Calculated properties

According to r2SCAN, Na2ThSnS4 (P2/m, monoclinic) has a lowest optical phonon at the zone centre (negative if imaginary) of 40.20 cm⁻¹.

At the SevenNet-0 (machine-learned potential) level, Y4GaN5 (Immm) shows a lowest optical phonon at the zone centre (negative if imaginary) of -190.9 cm⁻¹.

According to r2SCAN+D3(BJ)-ATM, BeZn3Te4 (P-4m2, tetragonal) (-2.4% biaxial strain in the (100) plane) has a calculated band gap of 2.0 eV.

According to optB86b-vdW, CsNa2CuS2 (I4/mmm, tetragonal) has a volume of 28 Å³/atom.

According to HISS, TlBiSe2 (R3m) has a lowest optical phonon at the zone centre (negative if imaginary) of 37.23 cm⁻¹.

According to N12, PtAg3 (C2/m, monoclinic) has a lowest optical phonon at the zone centre (negative if imaginary) of 78.29 cm⁻¹.

According to r2SCAN, ordered K0.5Cs0.5AlSi (P4mm, tetragonal) has a density of 2.756 g/cm³, a mean distance to the nearest neighbour of 2.863 Å, a lattice constant a of 4.259 Å, a lattice constant c of 9.374 Å and a mean distance from the Cs site to its 8 nearest neighbours of 3.771 Å.

According to HSE06, Zn4SSe3 (P3m1) (at 1.5 GPa) has a lowest optical phonon at the zone centre (negative if imaginary) of 44.08 cm⁻¹.

At the SevenNet-l3i5 (machine-learned potential) level, FeIrNi (I4mm, tetragonal) (remark: doubtful: it relaxed to a cell whose proportions differ from the given one's by over 8%) shows a formation energy of 0.0 eV/atom.

At the PET-OMat-S (machine-learned potential) level, SrRuZn (P-6m2, hexagonal) (remark: without LO-TO splitting) shows a highest zone-center phonon frequency of 227 cm-1.

At the optB86b-vdW level, V5RuSi2 (P-4m2, tetragonal) (on the lattice of V5RuGe2) shows a density of states within about 0.2 eV of the Fermi level of 0.548 states/eV per atom.

According to PBEsol, CoNi5 (P4/mmm, tetragonal) has a formation energy of 0.0 eV/atom.

At the HSE06 level, Cu2ZnSnS4 (I-4) shows a lattice constant a of 5.453 Å, a lattice constant c of 10.87 Å, a density of 4.513 g/cm³, a mean distance to the nearest neighbour of 2.345 Å, a shortest distance from Cu to its first shell of neighbours of 2.330 Å and a longest distance from Cu to its first shell of neighbours of 2.337 Å. In the lab, Cu2ZnSnS4 (I-4) shows a = 5.455, c = 10.88 Å and a density of 4.49 g/cm³ (tetragonal).

At the r2SCAN level, ordered Ge0.125Si0.875 (P3m1, trigonal) (-1% biaxial strain in the (10-10) plane) shows a volume of 20 Å³/atom.

At the SOGGA level, Pb2Hg2Zn3Te7 (R3m, rhombohedral) shows a volume of 34 Å³/atom.

At the r2SCAN level, PdNi2Tl (P4/mmm) shows a density of states within about 0.2 eV of the Fermi level of 0.781 states/eV per atom, a mean Fermi velocity of 2.780 10⁵ m/s, a spin polarisation near the Fermi level of -67.99 % and a largest spin moment on one atom of 0.471 μB.

At the LDA level, barium aluminum niobate (P4/mmm, tetragonal) shows a calculated smallest direct gap of 0.830 eV.

At the LAK level, Cr2SiMoC4 (P3m1, trigonal) (remark: doubtful: it includes the strain energy of another functional's geometry) shows a formation energy of 0.3 eV/atom.

According to WC, ordered Rb2S0.5Se0.5 (P4/mmm, tetragonal) (+1% biaxial strain in the (001) plane, other dimensions held) has an energy relative to the unstrained cell of 0.843 meV/atom and a mean in-plane stress, positive in tension of 0.371 GPa.

According to LDA, ordered ZnSe0.8Te0.2 (R3m, rhombohedral) has a calculated smallest direct gap of 0.427 eV.

According to PBEsol, GdIrSi3 (I4mm, tetragonal) has a lowest optical phonon at the zone centre (negative if imaginary) of 100.8 cm⁻¹.

At the HSE06 level, magnesium germanium diphosphide (I-42d, tetragonal) (at 1.5 GPa) shows a calculated smallest direct gap of 2.046 eV. Experiment gives MgGeP2 (sphalerite, F-43m) at ambient pressure a band gap of 2.0 eV.

According to r2SCAN, Mg2Ge2AsP3 (C2) has a formation energy of -0.4 eV/atom.

At the HSE03 level, RbKTl2Au4Te4 (C2/m) shows a calculated band gap of 0.0 eV.

According to PET-OMAD-S+D3(BJ) (machine-learned potential), Ir2SnPb3 (Pn-3m, cubic) (+1.5% shear strain between [001] and [110]) has an energy relative to the unstrained cell of 0.289 meV/atom and a shear stress of 0.287 GPa.

According to PBEsol, Hf2WPt (Fm-3m) has an elastic constant C44 of 89.29 GPa, a Drude plasma energy (mean over directions) of 2.996 eV, a resistivity times mean free path, ρλ (mean over directions) of 28.73 10⁻¹⁶ Ω m², a Poisson's ratio (Hill average) of 0.310, a longitudinal speed of sound in a polycrystal of 4.253 km/s and a transverse speed of sound in a polycrystal of 2.230 km/s.

At the optPBE-vdW level, Sb4Se3 (R-3m, rhombohedral) (at 2 GPa) shows a calculated band gap of 0.0 eV.

According to PBEsol, VWPd2 (Cmmm, orthorhombic) has a lowest optical phonon at the zone centre (negative if imaginary) of 86.94 cm⁻¹, an electron-phonon coupling constant λ of 0.487 and an electrons' mean free path at 300 K of 5.320 nm.

According to rev-vdW-DF2, In2MnCuF6 (Fm-3m, cubic) has a density of states within about 0.2 eV of the Fermi level of 0.198 states/eV per atom, a spin polarisation near the Fermi level of 100 % and a largest spin moment on one atom of 4.146 μB.

At the HSE06 level, LiZrPtIn (F-43m) (-1% biaxial strain in the (001) plane) shows a calculated smallest direct gap of 2.063 eV.

At the SevenNet-0 (machine-learned potential) level, Ca2NiP (Amm2, orthorhombic) (remark: without LO-TO splitting) shows a highest zone-center phonon frequency of 279 cm-1.

At the EV93 level, KAgAcScSe4 (P2/m, monoclinic) shows a mean electronic relative permittivity of 6.700 and a long-wavelength refractive index (mean over directions) of 2.588.